Computed values

LiTlGeF6 (space group P312) was studied in PET-OMat-S (machine-learned potential), where its elastic modulus C44 equals 10.13 GPa, its polycrystalline Poisson's ratio ν (Hill average) equals 0.330, its longitudinal acoustic velocity (polycrystalline average) equals 3.073 km/s, its transverse elastic wave velocity in the polycrystal equals 1.550 km/s and its θ_D^el equals 204.1 K.
Within PET-OMat-S (machine-learned potential), TaMo5 (space group No. 164) is found to have an average volume per atom of 16.1 A^3/atom.
Within HSE06, ScO (space group P63/mmc) is found to have a computed band-gap energy of 0.00 eV.
Co3RhSi8 (space group No. 89) was studied in MS2 (remark: doubtful: it includes the strain energy of another functional's geometry), where its enthalpy of formation equals -0.25 eV/atom.
Li3VO4 (space group No. 12) (fixed Li3TaO4 cell) was studied in PBEsol, where its computed minimum direct band gap equals 1.176 eV. As measured, unstrained Li3VO4 (Pmn21) has an optical gap of 3.87 eV (single crystal, UV-visible transmission edge).
Within TASK, ScHfSbO6 (space group No. 149) is found to have a m_e* of 0.92 mₑ.
Au2CdPbS2Se2 (space group No. 42) was studied in PBEsol, where its computed band-gap energy equals 0.00 eV.
Within r2SCAN, Ir (+0.8% (111) biaxial strain) is found to have a unit cell dimension a of 3.860 Å, a volumetric mass density of 22.20 g/cm^3, a ⟨d_NN⟩ of 2.718 Å, a shortest Ir nearest-neighbour distance of 2.718 Å, a distance from iridium to the furthest atom in its first coordination sphere of 2.741 Å and a (111) out-of-plane strain of -0.441 %. In the lab, unstrained Ir (Fm-3m) shows a density of 22.4 g/cm³ (298 K, rounded value). In the lab, unstrained Ir (fcc, Fm-3m) shows a = 3.839 Å (synthetic).
Within HSE06, CoZnSi (space group No. 11) is found to have a density of states within about 0.2 eV of the Fermi energy of 0.296 states/eV per atom.
Zr3InN (space group No. 221) was studied in PET-OMat-S (machine-learned potential), where its enthalpy of formation equals -0.91 eV/atom.
IrRuSi2 (space group No. 31) was studied in PBEsol, where its average volume per atom equals 13.5 A^3/atom.
Within HSE06, WMoCo2 (space group Cmmm) (on the lattice of TaMoCo2) is found to have a density of states within about 0.2 eV of the Fermi energy of 0.389 states/eV per atom, a spin polarisation near the Fermi level of -1.62 % and a maximum local spin moment of 1.939 μ_B.